DFT results

Within HSE, tetragonal BaZn2Sb (P4mm) is found to have a volume per atom of 29.7 A^3/atom. tetragonal HfTiCu (I4mm) (+3% uniaxial strain along [100]) was studied in r2SCAN+SOC, where its volume per atom equals 17.0 A^3/atom. In6AsP2Sb3 (C2/m) was studied in PET-OMAD-S (machine-learned potential), where its volume per atom equals 24.2 A^3/atom. Within PET-OMat-S (machine-learned potential), CdZn3STe3 (Amm2) is found to have a volume per atom of 28.6 A^3/atom. monoclinic Li3Cr2MoO6 (C2/m) was studied in RPA@r2SCAN (remark: doubtful: the cell and its end members may not have kept one structure), where its mixing energy relative to LiMoO2 and LiCrO2 in the R-3m structure equals 49.49 meV per atom. monoclinic Ba2LaNbO6 (C2/m) (+2% uniaxial strain along [100]) was studied in GGA-PBEsol, where its volume per atom equals 15.9 A^3/atom. Measurements on unstrained Ba2LaNbO6 (C2/m) find a volume of 16.10 Å³/atom (diffraction). trigonal VNb3CN3 (P3m1) was studied in GGA-PBEsol, where its second-order elastic constant C33 equals 809.2 GPa, its second-order elastic constant C44 equals 183.4 GPa, its ν (Hill average) equals 0.246, its longitudinal sound velocity vl (polycrystalline) equals 8.700 km s⁻¹, its transverse elastic wave velocity in the polycrystal equals 5.050 km s⁻¹ and its Debye temperature (elastic) equals 767.7 K. cubic BAs (F-43m) (+1.8% shear strain between [110] and [001]) was studied in r²SCAN, where its energy relative to the unstrained structure equals 2.182 meV per atom and its tangential stress equals 2.832 GPa. trigonal Hf2Ta3WC6 (P-3m1) was studied in SevenNet-l3i5 (machine-learned potential), where its second-order elastic constant C44 equals 161.5 GPa, its ν (Hill average) equals 0.301, its longitudinal sound velocity vl (polycrystalline) equals 5.968 km s⁻¹, its transverse elastic wave velocity in the polycrystal equals 3.186 km s⁻¹ and its Debye temperature (elastic) equals 468.6 K. FrCsTiCl6 (F-43m) was studied in GGA-PBEsol, where its direction-averaged optical dielectric constant equals 3.310, its directionally averaged long-wavelength refractive index equals 1.819 and its refractive index difference ne − no equals 0.000. orthorhombic Ta2Nb2AsBi3 (Pmm2) was studied in HSEsol, where its D(E) averaged from about 0.2 eV below to about 0.2 eV above EF equals 0.202 states/eV per atom. Within r²SCAN, SrAs2O6 (C2/m) is found to have a lowest Γ-point phonon frequency excluding acoustic modes (imaginary reported as negative) of 100.9 cm-1, a direction-averaged optical dielectric constant of 3.477 and a directionally averaged long-wavelength refractive index of 1.865. Zr2TiCo6Sn3 (Immm) was studied in LDA, where its net spin moment equals 0.38 μ_B/atom. tetragonal CuAgB2S4 (I-4) was studied in LDA (VWN), where its electron effective mass equals 0.56 m_e. tetragonal ScCuO2 (P-42_1m) was studied in r2SCAN+D3(BJ) (remark: without LO-TO splitting), where its highest-frequency Γ mode without LO–TO splitting equals 542 cm-1. Within optB88-vdW, Fr2MgZnI6 (P-3m1) is found to have a harmonic mean of the directional hole effective masses of 0.922 m_e and a mixing energy relative to FrMgI3 and FrZnI3 in the P63/mmc structure of -0.682 meV per atom.